1. Sb2SSeTe, sheet, +4.5% biaxial strain in its plane: DFT-PBE lowest zone-center optical phonon frequency (negative if imaginary) -29.62 cm^-1
2. NaLaTa2O6 [P4/mmm, #123]: DFT (LDA) (remark: doubtful: it includes the strain energy of another functional's geometry) formation enthalpy -3.11 eV per atom
3. AuBiCl4 [Cmmm]: PET-MAD-S 1.6+D3(BJ) (machine-learned potential) (remark: without LO-TO splitting) highest optical phonon frequency at Γ 286 cm^-1
4. TaWSSe3 [P3m1, #156], +0.75% biaxial strain in the (0001) plane: PBE+D3(BJ) density of states within about 0.2 eV of the Fermi energy 0.444 states/eV per atom, strain energy per atom 1.638 meV atom⁻¹, mean in-plane normal stress in the tension-positive convention 1.780 GPa
5. InAl2P2As [Imm2]: DFT-r2SCAN computed VBM–CBM gap 1.54 eV
6. WMoTe4, two-dimensional structure: PBE+U VBM depth below vacuum 4.82 eV
7. InAl3P2As2 [Pmm2, #25], at 0.5 GPa: DFT-r2SCAN distance from aluminum to the furthest atom in its first coordination sphere 2.451 angstrom, volume change -0.631 %
8. IrCo2NiSi8 [C2/m, #12]: LAK density of states within about 0.4 eV of the Fermi energy 0.248 states/eV per atom
9. In3GaAs3Bi [Amm2, #38]: DFT-PBEsol a 4.314 angstrom, b-axis length 8.706 angstrom, lattice parameter c 12.38 angstrom, crystallographic density Dx 6.056 g/cc, mean NN distance 2.626 angstrom
10. TiSi6C7 [R3m, #160], -1.5% uniaxial strain along [0001]: DFT-PBEsol average transverse strain 0.211 %
11. Al4PAs3 [P-43m, #215], -2% uniaxial strain along [001]: DFT-r2SCAN volume 22.2 Å³/atom
12. rock-salt GaN [Fm-3m]: GFN1-xTB (tight binding) volume 11.0 Å³/atom [experimental value: GaN (P63mc): volume = 11.52 Å³/atom (diffraction)]
13. SrMn2As2 [P-3m1, #164]: DFT-r2SCAN (remark: not the ground state) density of states within about 0.2 eV of the Fermi energy 0.850 states/eV per atom, spin polarization near the Fermi level -41.69 %, largest on-site spin moment 3.234 Bohr magnetons [experimental value: SrMn2As2 (trigonal CaAl2Si2-type, P-3m1): ordered moment = 3.6 μB (for Mn, neutron diffraction)]
14. LuVCd [Fmm2, #42]: SCAN computed VBM–CBM gap 0.20 eV
15. silicon(IV) oxide (SiO2) [C2221, #20], -1.5% biaxial strain in the (100) plane: non-SCC DFTB (tight binding) strain energy per atom 1.887 meV atom⁻¹, mean in-plane normal stress in the tension-positive convention -1.484 GPa
16. HfZrO4 [P-4m2], +1% biaxial strain in the (001) plane: SevenNet-0+D3(BJ) (machine-learned potential) lowest zone-center optical phonon frequency (negative if imaginary) 38.09 cm^-1
17. SbBN2 [R3m]: DFT-PBEsol volume 10.5 Å³/atom
18. SnSi2 [I4/mmm]: PET-OMAD-S (machine-learned potential) total energy with respect to the Imm2 structure 194.0 meV atom⁻¹
19. Pb3Si3N8 [P-6]: vdW-DF2 computed direct gap Eg,dir 0.271 eV
20. Na2PdC2 [P-3m1], at 2.5 GPa: optB88-vdW electron effective mass 0.21 m_0
21. H2CdO2 [P-3m1]: r²SCAN+D3(BJ)-ATM lowest zone-center optical phonon frequency (negative if imaginary) 245.0 cm^-1, relative permittivity εr (electronic contribution, averaged over directions) 3.234, directionally averaged long-wavelength refractive index 1.798, ne − no -0.154 [experimental value: refractive index = 1.802 (at 589 nm, middle principal value)]
22. ZrMoO5 [I4mm], at 8 GPa: DFT-PBEsol volume 17.9 Å³/atom
23. Zr2O3S [Pmm2], +1% biaxial strain in the (001) plane: DFT-PBE strain energy per atom 2.004 meV atom⁻¹, mean in-plane normal stress in the tension-positive convention 1.998 GPa
24. GeScSb3S7 [P3m1, #156], -3% uniaxial strain along [0001], other dimensions held: rVV10 mean NN distance 2.674 angstrom, shortest S nearest-neighbour distance 2.530 angstrom, distance from sulfur to the furthest atom in its first coordination sphere 2.966 angstrom
25. ZnCd3S3Se [P1, #1], P1 order with 42% unlike pairs: HSE06@PBE computed VBM–CBM gap 2.09 eV
26. Mn3CuO4 [R-3m, #166]: DFT-PBEsol volume 10.0 Å³/atom
27. Ag2CuNi [P4/mmm], at 16 GPa: DFT-PBE density of states within about 0.2 eV of the Fermi energy 0.491 states/eV per atom
28. HgGa2S4 [Aem2]: DFT-r2SCAN relative energy vs. I-4 ordering 26.54 meV atom⁻¹
29. HgZnS2 [P3m1, #156]: DFT (LDA) lowest zone-center optical phonon frequency (negative if imaginary) 38.12 cm^-1
30. Mg2Zn3Se5 [R3m, #160]: MACE-MPA-0 (machine-learned potential) volume 25.1 Å³/atom
31. Cd5HgS3Se3 [Cm, #8], +2% biaxial strain in the (001) plane: Stillinger-Weber (force field) strain energy per atom 6.977 meV atom⁻¹, mean in-plane normal stress in the tension-positive convention 2.070 GPa
32. aluminum orthotantalate (AlTaO4) [Cmc21, #36], +1.5% uniaxial strain along [001]: DFT-PBE strain energy per atom 0.835 meV atom⁻¹, axial stress under uniaxial loading (tensile positive) 1.472 GPa